First-principles data

GGA-PBEsol run on purple plague (Al₂Au) [Fm3̄m], uniaxial [001] strain of -1.6% finished: cell volume per atom = 18.2 Å³/atom; vs measured: unstrained Al2Au (Fm-3m): volume = 18.00 Å³/atom (diffraction)
revPBE run on WSTe [R3m], R3m ordered phase, 55% dissimilar pairs (remark: doubtful: it includes the strain energy of another functional's geometry) finished: energy difference ΔE with respect to the R3m arrangement having 40% dissimilar-atom pairs = -41.67 meV/atom
rVV10 run on YGePI₂ [P6̄m2], at 6 GPa finished: cell volume per atom = 33.1 Å³/atom
DFT-LDA run on GaSb [I-4m2] finished: DOS near E_F (about ±0.2 eV) = 0.397 states/eV per atom, mean carrier speed at the Fermi energy = 11.80 10⁵ m/s
rVV10 run on 2H-MoTe2 [P63/mmc] (remark: without LO-TO splitting) finished: highest Γ-point phonon frequency = 271 cm⁻¹; vs measured: highest zone-centre phonon = 290 cm⁻¹ (micro-Raman)
MACE-MPA-0 (machine-learned potential) run on AlGaIn₂S₆ [P6̄m2] finished: K_0 = 82 GPa
HSE06@PBE run on MoW₃Se₄Te₄ [Cm] finished: computed lowest direct band-gap energy E_dir = 1.323 eV
DFT-LDA run on B₆N₅Sb [R32] (remark: doubtful: it includes the strain energy of another functional's geometry) finished: formation energy from the elements = -0.54 eV per atom
SevenNet-l3i5 (machine-learned potential) run on monoclinic SnCu₂S₃ finished: cell volume per atom = 20.5 Å³/atom; vs measured: volume = 20.11 Å³/atom (diffraction)
r2SCAN+D3(BJ) run on Sc₈Se₃Te [P3m1] finished: DOS near E_F (about ±0.4 eV) = 0.905 states/eV per atom
DFT-LDA run on BiCuSeO [P4/nmm], at 7.5 GPa finished: cell volume per atom = 15.6 Å³/atom
GGA-PBEsol run on NbVO₄ [Cmmm], uniaxial [100] strain of -2% finished: cell volume per atom = 10.7 Å³/atom
GGA-PBE run on NbFeBa₂O₆ [Amm2], -1.6% isotropic strain within the (001) plane finished: longest Nb bond length in the first coordination shell = 2.012 Å, out-of-plane strain ε_⊥ for the (001) orientation = 0.795 %
vdW-DF2 run on Cu₂Sb [P4/nmm] finished: cell volume per atom = 18.8 Å³/atom; vs measured: volume = 16.28 Å³/atom (diffraction)
GGA-PBEsol run on CuCo₂Ru [C2/m], +3.6% uniaxial deformation along [010], cell otherwise fixed (remark: not the ground state) finished: nearest-neighbor distance averaged over all atoms = 2.513 Å, minimum first-shell coordination distance d_min of Ru = 2.516 Å, longest Ru bond length in the first coordination shell = 2.620 Å
GGA-PBE run on Sn₅Cr₆La [R3̄m] finished: unit-cell parameter a = 5.538 Å, unit cell dimension c = 49.21 Å